DFT results

Crystal; Symmetry; Case; Theory; Remark; Result; observed
Hf2CSb(11-20); R-3m; d_slab = 10.1 Å; r²SCAN+rVV10; -; work function φ 4.2 eV; -
rock-salt KBr(001); Fm-3m; d_slab = 13.1 Å; hybrid DFT (HSE06); -; calculated band gap 5.5 eV; bulk KBr (Fm-3m): band gap = 7.4 eV
ZrVN2; P3m1; -; PBEsol+DMFT; doubtful: the run may have ended in a false, metastable or unconverged electronic or spin state; "largest persistent d-electron local moment in the paramagnet 1.859 μB; maximum short-time (τ = 0) d-shell moment 2.389 μB"; -
Yb2MnS4; I41/amd; O substituting for S, 1 in 16; DFT (PBEsol); doubtful; ΔE_sub -1.8 eV; -
Cr2Mn; -; slab model of the (0001) surface, approximately 12 Å thick, {111} in cubic notation, with tungsten replacing the outermost chromium; DFT (PBEsol); -; "density of states within about 0.2 eV of the Fermi energy 1.136 states/eV per atom; spin polarisation in the vicinity of the Fermi level 23.08 %; maximum site-projected spin moment 0.870 μB"; -
Ti5Te4; I4/m; (110) surface, 21.4 Å film; DFT (PBEsol); -; work function φ 3.8 eV; -
ZrFeH; Pmma; -; DFT (r2SCAN); -; "mean NN distance 1.941 Å; average distance from Zr to its 4 nearest neighbors 2.326 Å"; -
Ti2NiAl3(10-10); P63/mmc; d_slab = 4.4 Å; hybrid DFT (HSE06); doubtful; work function φ 4.3 eV; -